formula, symmetry, system, method, remark, result, expt.
Ag2HgSiS4, "Pmn21, #31", biaxially strained by -1.5% in the (001) plane, HSE06, -, computed minimum direct band gap 1.735 eV; median photon energy of the optical transitions 6.811 eV; ΔE vs. the undeformed cell 3.512 meV per atom; half-trace of the in-plane stress tensor (compression negative) -1.376 GPa, -
Sr-Ni-Ga compound SrNi2Ga2, "P4/nmm, #129", -, MACE-MPA-0 (machine-learned potential), -, incompressibility 66 GPa, -
Rh-Co-Al compound Rh2CoAl2, "I4/mmm, #139", -, PBEsol+DMFT, -, computed energy band gap 0.00 eV, -
hexagonal YSi2, -, +2.25% [1-100]/[11-20] shear strain, r2SCAN, "doubtful: the k-mesh, or the interpolation on it, may be too coarse", ΔE vs. the undeformed cell -1.202 meV per atom; shearing stress (τ) -0.668 GPa, -
Sn2Ge5Te7, R-3m, +1% uniaxial strain along [0001], r2SCAN, -, average volume per atom 28.3 Å^3/atom, -
Ruddlesden-Popper Ba2ZrO4, -, -, PBEsol, -, strong-absorption onset (α = 10 μm⁻¹) 4.187 eV; reflectance at 589 nm 14.99 %; n at 589 nm 2.264; k (589 nm) 0.000; n at 193 nm 2.157; k (193 nm) 1.131, -
sodium manganese iodide (Na2MnI6), "Fm-3m, #225", -, optB86b-vdW, doubtful: it includes the strain energy of another functional's geometry, formation energy -0.93 eV per atom, -
niobium silicide (Nb5Si3), "I4/mcm, #140", at 4 GPa, PBEsol, -, average volume per atom 15.5 Å^3/atom, Nb5Si3 (I4/mcm) at ambient pressure: volume = 16.03 Å³/atom (diffraction)
U-Pt-Cu compound UPtCu4, "F-43m, #216", -, HSE06, -, average electron effective mass 4.37 m0, -
Sr3Ag2Zn2Sb4, P-3m1, -, PBEsol, -, formation energy -0.62 eV per atom, -
Mn-Fe-Co-Ni compound MnFe3Co2Ni2, "Amm2, #38", at 15 GPa, optPBE-vdW, -, net spin moment 1.04 Bohr magnetons per atom, -
Ta-Zn compound Ta3Zn, "Pm-3n, #223", -, PBEsol, -, incompressibility 193 GPa, -
Cr-Pd-Pt compound Cr2Pd3Pt3, "Fmmm, #69", FM spin arrangement, r2SCAN, -, computed energy band gap 0.00 eV, -
Mg4Pt3Hg, P4/mmm, -, PET-OMat-S (machine-learned potential), -, isotropic shear modulus μ (Hill approximation) 30.71 GPa; Young's modulus E in the Hill approximation 83.55 GPa; elastic stiffness c11 152.9 GPa; elastic stiffness c12 52.00 GPa; elastic stiffness c13 93.96 GPa; elastic stiffness c33 111.7 GPa, -
molybdenum tungsten telluride (Mo2WTe6), "C2/m, #12", -, r2SCAN+rVV10, -, average volume per atom 26.7 Å^3/atom, -
barium strontium zirconium oxide (BaSr3Zr4O12), "P-42m, #111", -, SevenNet-l3i5 (machine-learned potential), -, lowest zone-centre optic mode frequency (negative when imaginary) -83.26 1/cm, -
Ni5Si, Cmmm, "+1.6% biaxial strain in the (001) plane, other dimensions held", PET-OMat-S (machine-learned potential), -, ΔE vs. the undeformed cell 7.406 meV per atom; half-trace of the in-plane stress tensor (compression negative) 6.651 GPa, -
GaSbO4, "P2/c, #13", -, RS-DDH, -, strong-absorption onset (α = 10 μm⁻¹) 5.410 eV; reflectance at 589 nm 9.906 %; n at 589 nm 1.919; k (589 nm) 0.000; n at 193 nm 2.172; k (193 nm) 0.326, -
BaMn2Pb2, I4/mmm, -, PBEsol, -, average volume per atom 26.1 Å^3/atom, -
titanium telluride (Ti3Te4), "R-3, #148", biaxially strained by -2% in the (0001) plane, r2SCAN+D3(BJ)-ATM, -, average volume per atom 27.6 Å^3/atom, -
rubidium silver cobalt chloride (Rb2AgCoCl6), "P-3m1, #164", -, PBEsol, -, elastic stiffness c13 2.02 GPa; elastic stiffness c33 31.51 GPa; elastic stiffness c44 2.22 GPa; ν (Hill average) 0.294, -
GdY3Lu4O12, Pm, -, PBEsol, -, density ρ 8.192 g/cm3; mean nearest-neighbour distance 2.186 angstrom; length of lattice vector a 5.560 angstrom; cell length b 8.221 angstrom; unit-cell edge length c 5.835 angstrom; conventional unit cell angle β 90.02 °, -
barium cobalt silicide (BaCo2Si), "P63/mmc, #194", -, PBEsol, -, incompressibility 60 GPa, -
KVCl6, F-43m, -2% uniaxial strain along [111], mTASK, doubtful: the differences between the cells may be largely numerical noise or rounding, computed energy band gap 1.59 eV, -
Cs2UO4, I4/mmm, -, HISS+SOC, -, computed energy band gap 3.88 eV, -
nickel lead hydride (NiPbH6), "R-3m, #166", biaxially strained by -1.2% in the (10-10) plane, HSE06, -, unit-cell edge length c 11.68 angstrom; density ρ 6.286 g/cm3; mean nearest-neighbour distance 1.620 angstrom; minimum first-shell distance around Ni 1.487 angstrom; maximum distance from Ni to its first-shell neighbors 1.487 angstrom; strain along the (10-10) plane normal 0.817 %, -
La-Co-Zn-Cd compound La2Co2ZnCd, "P-3m1, #164", -, MACE-MPA-0 (machine-learned potential), -, formation energy -0.05 eV per atom, -
FeSb2O6, "P-31m, #162", "33% unlike-species pairs, P-31m ordering", PBEsol, doubtful, formation energy -1.35 eV per atom, -
Cr2ZrTi2CO4, "Imm2, #44", -, MS-PBEl, doubtful, net spin moment 0.60 Bohr magnetons per atom, -
In2CS, "P-4m2, #115", -, PBEsol, -, average volume per atom 20.4 Å^3/atom, -
SO3, "R-3c, #167", -, PET-MAD-S 1.6 (machine-learned potential), -, elastic stiffness c44 283.4 GPa; ν (Hill average) 0.101; longitudinal sound speed in the polycrystalline material 10.82 km s⁻¹; polycrystalline transverse sound velocity 7.206 km s⁻¹; ΘD (elastic) 1191 K, -
TaNbC2, P-3m1, at 8 GPa, r2SCAN, -, length of lattice vector a 3.658 angstrom; unit-cell edge length c 8.791 angstrom; density ρ 9.709 g/cm3; mean nearest-neighbour distance 2.112 angstrom; minimum first-shell distance around C 2.112 angstrom; maximum distance from C to its first-shell neighbors 2.211 angstrom, -